Q: What does LDA give for GaN [P6$_3$/mmc, no. 194] (at a pressure of 10 GPa)?
A: The shear modulus (Hill average) is 102.2 GPa, the Young's modulus (Hill average) is 267.4 GPa, the elastic constant C11 is 435.8 GPa, the elastic constant C12 is 251.0 GPa and the elastic constant C13 is 149.8 GPa.
In the lab, GaN (P63mc) at ambient pressure shows a shear modulus of 123 GPa (isotropic average of measured elastic constants). In the lab, GaN (wurtzite, P63mc) at ambient pressure shows a Young's modulus of 287 GPa.

Q: What does CHGNet 0.3.0 (machine-learned potential) give for PbTe [P6$_3$/mmc, no. 194] (-4.5% biaxial strain parallel to (0001)) (remark: without LO-TO splitting)?
A: The highest zone-center phonon frequency is 79 cm-1.
In experiments on unstrained PbTe (rocksalt, Fm-3m), the highest zone-centre phonon is 31.46 cm⁻¹ (296 K, inelastic neutron scattering).

Task: estimate the r²SCAN result for GaAs [R$\bar{3}$m, no. 166].
Answer: volume 23.1 Å³/atom
Experiment gives GaAs (F-43m) a volume of 22.59 Å³/atom (diffraction).

Task: estimate the HSE06 result for an isolated sheet of WS$_2$ (in-plane ε$_{xx}$ = ε$_{yy}$ = -1%).
Answer: computed smallest direct gap 2.462 eV

Task: estimate the SevenNet-l3i5 (machine-learned potential) result for TaTi2C3 [P-6m2].
Answer: formation energy -0.65 eV/atom

Task: estimate the GGA-PBEsol result for Nb$_2$ZrO$_6$ [Immm, no. 71] (-2.25% biaxial strain parallel to (001)).
Answer: density of states within about 0.2 eV of the Fermi level 0.961 states/eV per atom

Task: estimate the SevenNet-0 (machine-learned potential) result for K$_3$Cu$_3$As$_2$ [R$\bar{3}$m, no. 166] (ε$_{biax}$ = +3% in the (0001) plane, all other strains zero).
Answer: energy relative to the unstrained cell 7.689 meV/atom and mean in-plane stress, positive in tension 1.571 GPa

Q: What does GGA-PBE give for ordered Zn$_3$Ga$_{0.5}$Al$_{1.5}$O$_6$ [Cm, no. 8] ([001] axis strained uniaxially by +2%)?
A: The mean electron effective mass is 0.24 m_e.